DFT results

* Fe$_3$CoPd$_4$ [C2/m, #12]: MACE-MPA-0 (machine-learned potential) incompressibility 172 GPa
* Sr$_2$HgSn [P4/mmm, #123], P4/mmm site ordering, fraction of unlike pairs = 67%: r2SCAN density of states within about 0.4 eV of the Fermi energy 0.365 states/eV per atom, energy per atom referenced to the Fm$\bar{3}$m atomic arrangement 62.14 meV/atom
* FeCo$_6$Ga$_3$ [P2$_1$/m, #11], -1.5% [100] uniaxial strain: PBEsol net magnetization 0.92 μB/atom
* HgIn$_2$Se$_4$ [I$\bar{4}$, #82]: PBEsol hole eff. mass (directional harmonic avg.) 0.153 m0
* monoclinic Cu$_2$GeS$_3$ [Cc, #9], -3% (100) biaxial strain: MS1 computed electronic band gap 0.67 eV; vs measured: unstrained Cu2GeS3 (Cc): band gap 1.65 eV (powder, 295 K, quantum-efficiency edge)
* SrNi$_2$GaAl [I$\bar{4}$m2, #119]: r2SCAN+rVV10 (remark: doubtful: it includes the strain energy of another functional's geometry) E$_f$ -0.32 eV/atom
* Sc$_4$AuAg$_2$Al [R$\bar{3}$m, #166]: HSE06 average volume per atom 19.9 Å^3/atom
* Ca2Ti2SnO8 [C2/m], -3% uniaxial strain along [001]: rigid-ion Morse (force field) ΔE vs. the undeformed cell 7.821 meV/atom, uniaxial stress σ (positive in tension) -6.298 GPa
* YCr2Si2 [I4/mmm]: PBEsol cell parameter a 3.859 Å, lattice constant c 10.56 Å, density 5.263 g/cm³, mean nearest-neighbor separation 2.517 Å, smallest first-neighbour distance of chromium 2.400 Å, longest Cr bond length in the first coordination shell 2.400 Å
* rhombohedral Bi2Se3 [R-3m], +0.5% uniaxial strain along [11-20]: PET-OMat-S+D3(BJ) (machine-learned potential) ΔE vs. the undeformed cell 0.135 meV/atom, uniaxial stress σ (positive in tension) 0.284 GPa
* In$_3$NAsSb [Cm, #8], Cm site ordering, fraction of unlike pairs = 56%: r2SCAN E$_f$ 0.00 eV/atom
* GaVO$_4$ [Pnc2, #30]: PBEsol E$_f$ -2.14 eV/atom
* Mo3WTe8 [Imm2], -2.4% uniaxial strain along [100], other dimensions held: rev-vdW-DF2 (remark: doubtful) hole eff. mass (directional harmonic avg.) 0.651 m0
* CuWS$_4$ [P2/c, #13], at p = 2 GPa: PBEsol+DMFT highest long-lived on-site d-electron moment in the paramagnetic (PM) phase 0.025 μB, largest instantaneous d-shell moment m$_{inst}$ 0.501 μB, ratio of the quasiparticle effective mass to the band mass 1.009
* rutile-type PdF2 [P42/mnm]: r2SCAN (remark: doubtful: a missing or small moment may come from starting with too little spin, or none) average volume per atom 13.5 Å^3/atom; vs measured: volume 13.87 Å³/atom (diffraction)
* Hf2Ir2Co2InZn [P-4m2]: PBEsol average volume per atom 15.2 Å^3/atom